compound, space group, case, method, result, expt.
L12 Fe3Pt, Pm-3m, +2.4% biaxial strain parallel to (110), HSE06, DOS near EF (about ±0.2 eV) 0.310 states/eV per atom; spin polarization P close to the Fermi level -40.65 %; maximum atom-resolved spin moment 3.328 μ_B, unstrained Fe3Pt (Pm-3m): ordered moment = 2.7 μB (for Fe)
TaRhNi2, P4/mmm, -, r2SCAN, heat of formation -0.4 eV/atom, -
AgAlSnS4, I-4, +1.6% biaxial strain in the (001) plane, r2SCAN, E_strained − E_unstrained 1.125 meV atom⁻¹; avg. in-plane stress (+ = tension) 0.466 GPa, -
CaHfSb2, R3m, -, PBEsol, bulk modulus 60 GPa, -